Simulation summary

Formula; Symmetry; Functional; Remark; Compression modulus [GPa]; observed
BaZnF4; Cmc21; rVV10; -; 60; -
sellaite (MgF₂); -; LAK; -; 111; bulk modulus 97.1 GPa (rutile, single crystal, 298 K, isothermal, K' fixed at 5.1, X-ray diffraction compression)
monoclinic O13 V6; C2/m; B3LYP, Reuss's bound, as under hydrostatic pressure; -; 148; -
cubic Sc₂O₃; Ia3̄; BLYP; -; 160; bulk modulus 189 GPa (powder, equation of state)
monoclinic Nd1 O4 P1; P2₁/c; r2SCAN+D3; -; 130; bulk modulus 127 GPa (polycrystal)
alpha-W; -; HSE06; -; 336; bulk modulus 300 GPa (single crystal, from single-crystal elastic constants)
HgIn2Te4; I-42m; HSEsol; -; 29; bulk modulus 29.9 GPa (defect stannite, single crystal, 77 K, ultrasonic)
chalcopyrite CuGaS₂; I4̄2d; SCAN; -; 88; bulk modulus 94 GPa (chalcopyrite)
cubic C4 Cd1 K2 N4; Fd3̄m; revTPSS; -; 14; -
monoclinic B3 H1 Li1 Na1 O8 Si1; P2₁/c; vdW-DF2; -; 60; -
B2 CsBr; -; vdW-DF2; -; 15; bulk modulus 15.6 GPa (adiabatic)
wolframite-type InTaO₄; -; r2SCAN, Reuss's bound at 300 K; -; 185; bulk modulus 179 GPa (wolframite)
HoMnO3; P63cm; r2SCAN+U, Reuss's bound at 300 K; -; 162; -
hausmannite (Mn₃O₄); -; LAK; -; 139; bulk modulus 137 GPa (hausmannite, powder, isothermal, K' assumed 4, diamond anvil cell XRD)
O'3-NaNiO₂; C2/m; r2SCAN+D3; -; 137; bulk modulus 119.6 GPa (monoclinic Jahn-Teller distorted layered, 290 K, high-pressure neutron powder diffraction)
alpha-GaN; -; PBE0; -; 200; bulk modulus 202.4 GPa (experimental value quoted from Tsuchiya et al.)
sylvanite (AgAuTe₄); -; AM05; -; 33; bulk modulus 41.1 GPa (low-pressure monoclinic P2/c, single crystal, 300 K, high-pressure XRD)
crocoite (PbCrO₄); -; revPBE, Reuss's bound, as under hydrostatic pressure; it relaxed far from the starting structure; 15; bulk modulus 57 GPa (powder, 295 K, X-ray diffraction in a diamond cell)
rock-salt PbTe; Fm3̄m; OFR2; -; 45; bulk modulus 39.8 GPa
rhombohedral Sb2Te3; R-3m; SCAN; -; 16; bulk modulus 40 GPa (equation of state with B' = 4.0)
Fe4O5; Cmcm; r2SCAN+rVV10; -; 212; bulk modulus 201 GPa (high-pressure Fe4O5, powder, 300 K, synchrotron XRD in diamond-anvil cell)
Mo2N; I41/amd; OFR2; -; 321; Mo2N (phase not stated): bulk modulus 301 GPa
sphalerite ZnSe; -; optB88-vdW; -; 58; bulk modulus 62.4 GPa (zincblende)
monoclinic CuMnO₂; -; rVV10; -; 114; bulk modulus 116 GPa (monoclinic distorted delafossite, powder, synchrotron XRD in diamond anvil cell)